Calculated properties

DFT (PBEsol) predicts that Mn$_3$FeNi$_4$ (#123) (+1% equibiaxial strain in (001)) has an atomic volume of 11.6 Å³ per atom.
DFT (r2SCAN) gives Hg$_2$STe (#129) (under 3 GPa pressure) an atomic volume of 24.1 Å³ per atom.
PET-MAD-S 1.6 (machine-learned potential) predicts that hexagonal KGeAsBr₂ (No. 187) (at 1.5 GPa) has an atomic volume of 29.9 Å³ per atom.
RPBE gives AgNi$_2$Sn (#216) an atomic volume of 15.5 Å³ per atom.
PBEsol+D3 gives Cs$_2$BaPbCl$_6$ (#123) an atomic volume of 37.5 Å³ per atom.
AM05 predicts that GeSn$_2$N$_4$ (#11) (+1% [001] uniaxial strain) has an atomic volume of 15.6 Å³ per atom.
SevenNet-0 (machine-learned potential) predicts that MnZn4 (Im-3m) (remark: not the ground state) has an atomic volume of 17.3 Å³ per atom.
TPSS gives LiAuSn$_2$ (#164) (-1.5% [0001] uniaxial strain) an atomic volume of 22.4 Å³ per atom.
PET-OMat-S (machine-learned potential) predicts that YAl$_4$N$_5$ (#166) has an atomic volume of 9.6 Å³ per atom.
DFT (PBE) predicts that Cr$_3$P (#82) (remark: doubtful) has an atomic volume of 11.6 Å³ per atom.
Measurements on PbS (Fm-3m) find a volume of 26.06 Å³/atom (250 K, diffraction). DFT (PBEsol) predicts that rock-salt PbS has an atomic volume of 25.6 Å³ per atom.
MACE-MPA-0 (machine-learned potential) predicts that HfZrTiO$_6$ (#156) has an atomic volume of 10.6 Å³ per atom.
When unstrained LiNbS2 (P63/mmc) is measured, the volume is 15.49 Å³/atom (diffraction). DFT (PBE) predicts that LiNbS$_2$ (#187) (-1.5% equibiaxial strain in (0001)) has an atomic volume of 16.1 Å³ per atom.
MACE-MPA-0 (machine-learned potential) predicts that Ag3Na5O4 (I4/mmm) has an atomic volume of 16.9 Å³ per atom.
Experimentally, InAs (F-43m) has a volume of 27.79 Å³/atom (diffraction). DFT (PBEsol) predicts that wurtzite InAs (#186) has an atomic volume of 28.3 Å³ per atom.
In the lab, FePt (P4/mmm) shows a volume of 13.70 Å³/atom (diffraction). DFT (r2SCAN) gives L10 FePt (P4/mmm) an atomic volume of 13.9 Å³ per atom.
Measurements on KTaO3 (Pm-3m) at ambient pressure find a volume of 12.69 Å³/atom (298 K, diffraction). r2SCAN+rVV10+SOC gives KTaO3 (Pm-3m) (at 4 GPa) an atomic volume of 12.4 Å³ per atom.
DFT-LDA gives SbGaSeTe$_2$ (#160) an atomic volume of 26.8 Å³ per atom.
DFT (PBE) predicts that PbGeP$_2$ (#122) has an atomic volume of 24.9 Å³ per atom.
PBEsol+D3 gives vacancy-ordered double perovskite Cs$_2$SnBr$_6$ an atomic volume of 33.0 Å³ per atom.
DFT (PBEsol) predicts that TiCoNiSi6 (Imm2) has an atomic volume of 13.7 Å³ per atom.
SevenNet-0 (machine-learned potential) predicts that MgCdZn$_2$O$_4$ (#38) has an atomic volume of 14.1 Å³ per atom.
rev-vdW-DF2 predicts that MoVSe$_4$ (#187) has an atomic volume of 20.3 Å³ per atom.
Measurements on La3AgSiS7 (P63) find a volume of 22.67 Å³/atom (293 K, diffraction). MACE-MPA-0 (machine-learned potential) predicts that La$_3$AgSiS$_7$ (#173) has an atomic volume of 23.2 Å³ per atom.
DFT (r2SCAN) gives HfZrN2 (P4/mmm) (+1.6% biaxial strain in the (001) plane) an atomic volume of 12.1 Å³ per atom.
In experiments on MnZn3 (Pm-3m), the volume is 14.38 Å³/atom (diffraction). PET-OMat-S (machine-learned potential) predicts that MnZn$_3$ (#123) (remark: doubtful) has an atomic volume of 12.9 Å³ per atom.
PBE+U gives Fe$_3$MnSiO$_7$ (#173) an atomic volume of 11.3 Å³ per atom.
PET-OMat-S (machine-learned potential) gives Ni$_3$Cu$_3$Sn$_2$ (#166) (under 10 GPa pressure) an atomic volume of 12.8 Å³ per atom.
DFT (PBE) gives TiSnS$_4$ (#74) an atomic volume of 22.5 Å³ per atom.
PET-MAD-S 1.6 (machine-learned potential) predicts that YMg$_3$Si$_2$ (#191) (under 1.5 GPa pressure) has an atomic volume of 20.2 Å³ per atom.
DFT-LDA gives W$_3$Mo (#10) an atomic volume of 15.4 Å³ per atom.
Stillinger-Weber (force field) predicts that Hg$_5$S$_4$Te (#119) (+2% equibiaxial strain in (100)) has an atomic volume of 27.1 Å³ per atom.